DFT results

Calculations on VS₂ (Pa3̄) with AM05 yield a computed band gap of 0.0 eV.

Calculations on Sn₂Mo₂SSe₇ (P3m1) with DFT-LDA yield a density of states within about 0.4 eV of the Fermi level of 0.387 states/eV per atom.

With DFT (PBE), we obtain for Sc₅Al₂N₇ (R3̄m) (uniaxial strain ∥ [0001]: +1%) a mean transverse strain of -0.156 %.

With PET-OMAD-S (machine-learned potential), we obtain for RbSn₂AsBr₂ (P6̄m2) ([11̄00], [112̄0] shear strain component = +0.75%) an energy relative to the unstrained cell of 0.032 meV/atom and a shear stress of 0.050 GPa.

Calculations on W₂MoSi₆ (C222) (under biaxial strain of -1.2% in the (100) plane) with PET-OMat-S (machine-learned potential) yield a volume of 13 Å³/atom.

Calculations on La₃GdPt₄Bi₄ (P4̄3m) (uniaxial strain ∥ [001]: +0.75%) with r2SCAN meta-GGA yield a net moment of 0.6 μB/atom.

With HSE06 hybrid DFT, we obtain for W₂Mo₂Se₃Te₅ (P3m1) a computed band gap of 1.0 eV.

With PBE0, we obtain for MgCdSc₄Se₈ (F4̄3m) a computed smallest direct gap of 2.370 eV.

Experimentally, unstrained CuInO2 (R-3m) has a volume of 13.60 Å³/atom (diffraction). With PET-OMAD-S+D3(BJ) (machine-learned potential), we obtain for 2H-CuInO2 (P63/mmc) (+2.4% biaxial strain in the (0001) plane) a volume of 14 Å³/atom.

With DFT (PBEsol), we obtain for PbBi₂TiO₆ (R3) (remark: without LO-TO splitting) a top optical phonon of 604 cm-1.

Calculations on a two-dimensional (2D) nanosheet of CuBr with DFT (PBEsol) yield an ionization energy of 5.2 eV.

With DFT (PBE), we obtain for FeCo₂CSn (P4/mmm) (under biaxial strain of +0.75% in the (001) plane) a strain normal to the (001) plane of -0.543 %.

Calculations on Na₂Zn₂CSe (P4mm) (+2.4% [001] uniaxial strain, lateral dimensions fixed) with vdW-DF-cx yield a mean electron mass of 0.12 m_e.

With r2SCAN meta-GGA, we obtain for ordered Ge₀.₁₂₅Si₀.₈₇₅ (P4̄3m) a volume of 20 Å³/atom.

With DFT (PBEsol), we obtain for RhCo (R3̄m) (external pressure of 12 GPa) a density of states within about 0.2 eV of the Fermi level of 1.531 states/eV per atom, a mean Fermi velocity of 3.680 10⁵ m/s, a spin polarisation near the Fermi level of -4.39 % and a largest spin moment on one atom of 1.527 μB.

Calculations on KTlI2 (P-3m1) with RPBE yield a volume of 51 Å³/atom.

Calculations on CdSiO3 (C2/m) with DFT (PBE) (remark: doubtful) yield a hole mass (harmonic mean over directions) of 2.314 m_e.

Calculations on CoZnO₂ (P3m1) with rigid-ion Morse (force field) (remark: not the ground state) yield a shear modulus (Hill average) of 36.15 GPa, a Young's modulus (Hill average) of 99.45 GPa, an elastic constant C11 of 190.8 GPa, an elastic constant C12 of 123.3 GPa, an elastic constant C13 of 107.5 GPa and an elastic constant C33 of 154.3 GPa.

With DFT (PBE), we obtain for TiNbMo₂N₄ (Cm) (external pressure of 3 GPa) a density of states within about 0.2 eV of the Fermi level of 0.464 states/eV per atom.

Calculations on Hf₂NbTiO₈ (I4̄2m) with DFT (PBEsol) yield a largest spin moment on one atom of 0.485 μB.

With DFT (PBE), we obtain for B2 AlNi (Pm3̄m) (in the unit cell of AlCu) a net moment of 0.0 μB/atom.

With DFT (PBEsol), we obtain for γ-TiH (P4₂/mmc) (under biaxial strain of -2.4% in the (001) plane) a volume of 9 Å³/atom.

Calculations on ordered Mg₀.₅Zn₀.₅Se (R3m) (external pressure of 4.5 GPa) with DFT (PBE) yield a mean electron mass of 0.14 m_e.

Calculations on Na₂MnGeO₄ (Pc) with PBE+U yield a largest spin moment on one atom of 4.580 μB.